| formula | space group | system | method | remark | result | measured |
|---|---|---|---|---|---|---|
| InAlS₃ | R3̄ | chlorine-on-sulfur substitution, 1 of 18 replaced | DFT-PBEsol | doubtful: the moment doesn't fit the electron count, so bands are partly filled on this k-mesh | total spin magnetic moment of the cell 0.876 μ_B; maximum local spin moment 0.212 μ_B | - |
| CaMg2Bi2 | P-3m1 | - | DFT (r2SCAN) | - | computed energy gap 1.04 eV | - |
| CdZnSeTe | R3m | (11-20) surface, 6.6 Å film | HSE06@PBE | - | computed energy gap 2.28 eV | - |
| IrCoGeSi | P2₁ | - | DFT-PBE | - | compression modulus 157 GPa | - |
| YGaO3 | R3c | - | DFT (r2SCAN) | - | compression modulus 152 GPa | - |
| baddeleyite-type TaNO | - | - | DFT-PBEsol | - | lattice parameter a 4.958 Å; unit-cell parameter b 5.028 Å; lattice constant c 5.178 Å; ρ 11.02 g cm⁻³; average nearest-neighbour interatomic distance 2.023 Å; angle β between the conventional lattice vectors a and c 99.83 ° | a = 4.968, b = 5.037, c = 5.185 Å (powder, on the paper's own axes) |
| (0001) FeCo₂ surface | P3̄m1 | d_slab = 6.2 Å | DFT-PBE | - | total magnetic moment per atom 1.98 μB/atom | - |
| hexagonal La₂O₃ | P3̄m1 | phosphorus-on-oxygen substitution (4-fold site), dopant: P, 5.56% | DFT (r2SCAN) | - | total spin magnetic moment of the cell 1 μ_B; maximum local spin moment 0.451 μ_B | - |
| MgZnO₂ | - | (112̄0)-cut slab, ≈8-Å-thick layer, film plane {110} in the underlying cubic frame, outermost Zn exchanged for Sn | DFT-PBEsol | - | computed E_g^dir 2.602 eV | - |
| PtTe | R3̄m | phosphorus-on-tellurium substitution, 1-in-14 doping, with +1% equibiaxial strain parallel to (0001) | PW91 | doubtful: it includes the strain energy of another functional's geometry | energy of substitution 0.00 eV | - |
| D019 Mg₃Sn | - | neutral vacancy on the tin sublattice, calculated in a cell of 24 atoms | DFT (LDA) | - | electronic DOS in a window of about ±0.4 eV centered on the Fermi energy 0.433 states/eV per atom | - |
| (100) theta-Al₂O₃ surface | - | d_slab = 17.2 Å | revPBE+D3(BJ) | - | ionization potential 6.86 eV | - |
| InGaSe₂ | - | neutral vacancy on the selenium sublattice (next to 1 Ga and 2 In) in a sheet, calculated in a cell of 48 atoms | DFT (LDA) | doubtful | electron affinity (EA) 4.12 eV | - |
| In3GaP4 | R3m | (11-20) surface, 6.1 Å film | DFT-PBEsol | - | electron affinity (EA) 4.75 eV | - |
| WMoSi₄ | C2/m | - | PET-OMAD-S (machine-learned potential) | - | cell volume per atom 13.3 Å^3/atom | - |
| Sc₃InN₄ | R3̄m | - | DFT-PBEsol | - | lattice parameter a 3.207 Å; lattice constant c 31.10 Å | - |
| beta-InSe | P63/mmc | sheet, 2 layers | PET-OMat-S+D3(BJ) (machine-learned potential) | - | frequency of the lowest Γ-point optical mode (negative values denote imaginary frequencies) 11.61 1/cm | - |
| TaNbN | P31m | - | LAK | - | electronic DOS in a window of about ±0.4 eV centered on the Fermi energy 0.359 states/eV per atom | - |
| Al₃GaTe₂Se₂ | C2 | - | DFT-PBEsol | - | electronic DOS in a window of about ±0.4 eV centered on the Fermi energy 0.110 states/eV per atom | - |
| In₂SeS | P2₁/m | - | PBE+D3(BJ) | - | enthalpy of formation -0.55 eV per atom | - |
| W₂MoSi₆ | C2/m | nickel-on-silicon substitution (next to 2 Mo, 5 Si and 3 W), 1 of 30 replaced | DFT (r2SCAN) | - | lattice parameter a 8.482 Å; unit-cell parameter b 3.196 Å; lattice constant c 9.596 Å; mean distance between the dopant and its 10 nearest neighbours 2.579 Å; relative change in volume per atom -0.089 % | - |
| (100) PbFCl-type BaFI surface | - | d_slab = 13.8 Å | DFT-PBE | - | ionization potential 4.97 eV | - |
| Pb₂Bi₂Te₅ | P3̄m1 | neutral tellurium-on-bismuth antisite, 36-atom host supercell, chemical potentials taken from the elemental phases | r²SCAN+rVV10 | - | energy of formation 1.06 eV | - |
| (110) Ni₃Ga₂Sb₂ surface | C2/m | d_slab = 10.9 Å | MACE-MPA-0 (machine-learned potential) | - | surface energy γ 0.91 J/m² | - |
| BeAlB | F-43m | (110) surface, 3.5 Å film | PBE+D3(BJ) | doubtful: it includes the strain energy of another functional's geometry | surface energy γ 2.17 J/m² | - |
| hcp Ge | P63/mmc | (0001) surface, 7.5 Å film | DFT (LDA) | doubtful | electronic DOS in a window of about ±0.2 eV centered on the Fermi energy 0.652 states/eV per atom | - |
| lautite (CuAsS) | - | - | rev-vdW-DF2 | - | electronic DOS in a window of about ±0.4 eV centered on the Fermi energy 0.100 states/eV per atom | - |
| PbGeO₃ | R3̄c | neutral lead-on-germanium antisite, 40-atom host supercell, chemical potentials taken from the elemental phases | DFT-PBE | doubtful: it includes the strain energy of another functional's geometry | energy of formation 4.42 eV | - |
| SiO₂ | - | (010)-cut slab, approximately 9 Å thick | hybrid DFT (HSE06) | - | computed E_g^dir 3.230 eV | - |
| NaLaCd₄P₄ | P2/m | - | SevenNet-0 (machine-learned potential) | - | frequency of the lowest Γ-point optical mode (negative values denote imaginary frequencies) 50.90 1/cm | - |
| GaAl5SbAs5 | Pm | - | HSE06@PBE | - | computed energy gap 1.47 eV | - |
| cristobalite-type BPO4 | I-4 | neutral B interstitial, 30-atom cell | SCAN | - | total spin magnetic moment of the cell 1 μ_B; maximum local spin moment 0.361 μ_B | - |